HSE06 run on hexagonal CsAcS2 (space group P63/mmc, No. 194) finished: mean atomic volume = 35.0 A^3/atom
WC run on Mn3CoNi4 (space group P4/mmm) finished: D(E) averaged from about 0.2 eV below to about 0.2 eV above E_F = 1.270 states/eV per atom, spin polarisation near the Fermi level = 16.07 %, largest on-site spin moment = 1.731 μB
r²SCAN run on Cs2LuScSe4 (space group R-3m) finished: C13 = 22.82 GPa, C33 = 86.11 GPa, C44 = 25.19 GPa, ν_H = 0.243, longitudinal sound velocity v_l (polycrystalline) = 3.688 km s⁻¹, S-wave velocity of the polycrystalline material = 2.148 km s⁻¹
HSE06+D3 run on orthorhombic CBrF3 (space group Cmc21, No. 36) finished: ρ = 2.640 g cm⁻³, mean distance to the closest neighbouring atom = 1.449 Å, cell parameter a = 7.598 Å, cell length b = 10.21 Å, c = 4.832 Å, Br-site bond distance averaged over the first neighbor shell = 1.917 Å
r²SCAN run on tetragonal Pb4SbAsBr2 (space group I-4m2, No. 119), +3% (001) biaxial strain finished: cell parameter a = 6.524 Å, c = 12.95 Å, ρ = 7.143 g cm⁻³, mean distance to the closest neighbouring atom = 3.007 Å, shortest bond length from As to its first coordination sphere = 2.820 Å, largest As–ligand distance in the first coordination shell = 3.270 Å
r²SCAN run on tetragonal ScIrCo2 (space group P4/mmm, No. 123) (remark: doubtful: a missing or small moment may come from starting with too little spin, or none) finished: D(E) averaged from about 0.2 eV below to about 0.2 eV above E_F = 1.241 states/eV per atom, mean Fermi velocity ⟨v_F⟩ = 2.978 10⁵ m/s
r²SCAN run on Ni2Pd2GeSi (space group P4/mmm) finished: D(E) averaged from about 0.4 eV below to about 0.4 eV above E_F = 0.450 states/eV per atom
r2SCAN+rVV10 run on cubic Rb2CoF6 (space group Fm-3m, No. 225), under uniaxial strain of -3.6% in the [001] direction finished: total magnetic moment per atom = 0.56 μB/atom
HSE06+D3 run on beta-InSe, P = 0.5 GPa (remark: without LO-TO splitting) finished: highest-frequency Γ mode without LO–TO splitting = 233 cm-1 [expt.: InSe (P63/mmc) at ambient pressure: highest zone-centre phonon 227 cm⁻¹ (micro-Raman at room temperature)]
PBEsol run on hexagonal Co5Al (space group P-62m, No. 189), P = 8 GPa finished: mean atomic volume = 10.3 A^3/atom
PBEsol run on orthorhombic LiHTe (space group Pmc21, No. 26), +2.25% (100) biaxial strain finished: largest Li–ligand distance in the first coordination shell = 2.822 Å, strain component in the direction normal to (100) = -2.193 %
PBEsol run on Sc3AsS3 (space group Cm) finished: mean atomic volume = 27.9 A^3/atom
HSE03 run on tetragonal HfAlPd6 (space group P4/mmm, No. 123) finished: D(E) averaged from about 0.4 eV below to about 0.4 eV above E_F = 0.355 states/eV per atom
PBEsol run on orthorhombic Au2CdGeSe2Te2 (space group Fmm2, No. 42) finished: mean atomic volume = 28.2 A^3/atom
r²SCAN run on orthorhombic BaHf4O9 (space group Pmmn, No. 59) (remark: doubtful) finished: electron effective mass = 0.68 m₀
PBEsol run on orthorhombic HfTi2Ga4 (space group Immm, No. 71) finished: ρ = 8.149 g cm⁻³, mean distance to the closest neighbouring atom = 2.575 Å, cell parameter a = 3.135 Å, cell length b = 4.096 Å, c = 17.55 Å, Ga-site bond distance averaged over the first neighbor shell = 2.495 Å